Q: What does PET-OMat-S (machine-learned potential) give for Al5IrTi2 (space group #12) (remark: without LO-TO splitting)?
A: The maximum zone-center phonon frequency (no LO-TO splitting) is 383 cm-1.

Task: estimate the PET-MAD-S 1.6+D3(BJ) (machine-learned potential) result for C16H10O4S10 (space group #2) (remark: without LO-TO splitting).
Answer: maximum zone-center phonon frequency (no LO-TO splitting) 3176 cm-1

Experimentally, ZrGeO4 (I41/a) has a highest zone-centre phonon of 802 cm⁻¹ (powder, Raman spectroscopy).
Task: estimate the SevenNet-0 (machine-learned potential) result for zirconium orthogermanate (space group #47) (remark: without LO-TO splitting).
Answer: maximum zone-center phonon frequency (no LO-TO splitting) 846 cm-1

Task: estimate the MACE-MPA-0 (machine-learned potential) result for AlNiO3 (space group R3c) (remark: without LO-TO splitting).
Answer: maximum zone-center phonon frequency (no LO-TO splitting) 604 cm-1

Q: What does GFN1-xTB (tight binding) give for hcp copper ((0001) biaxial strain, ε∥ = +4.5%, ε⊥ = 0) (remark: without LO-TO splitting)?
A: The maximum zone-center phonon frequency (no LO-TO splitting) is 123 cm-1.

Q: What does PET-OMat-S (machine-learned potential) give for Ta2Li2Se3S (space group #156) (remark: without LO-TO splitting)?
A: The maximum zone-center phonon frequency (no LO-TO splitting) is 352 cm-1.

Task: estimate the SevenNet-l3i5 (machine-learned potential) result for TiZrAl4O10 (space group #38) (remark: without LO-TO splitting).
Answer: maximum zone-center phonon frequency (no LO-TO splitting) 843 cm-1

Task: estimate the MACE-MPA-0 (machine-learned potential) result for AlCu6Ti5 (space group #71) (remark: without LO-TO splitting).
Answer: maximum zone-center phonon frequency (no LO-TO splitting) 292 cm-1

Task: estimate the r²SCAN result for LuCu5 (space group F-43m) (on the lattice of UCu5) (remark: without LO-TO splitting).
Answer: maximum zone-center phonon frequency (no LO-TO splitting) 312 cm-1

Q: What does MACE-MPA-0 (machine-learned potential) give for BiInO2 (space group #15) (remark: without LO-TO splitting)?
A: The maximum zone-center phonon frequency (no LO-TO splitting) is 473 cm-1.

Experimentally, LiBr (Fm-3m) has a highest zone-centre phonon of 171 cm⁻¹ (film, 295 K, far-infrared transmission minimum).
Task: estimate the PBEsol result for wurtzite lithium bromide (at a pressure of 1.5 GPa) (remark: without LO-TO splitting).
Answer: maximum zone-center phonon frequency (no LO-TO splitting) 360 cm-1

Q: What does PBEsol give for GaZn4Cu5 (space group #123) (remark: without LO-TO splitting)?
A: The maximum zone-center phonon frequency (no LO-TO splitting) is 209 cm-1.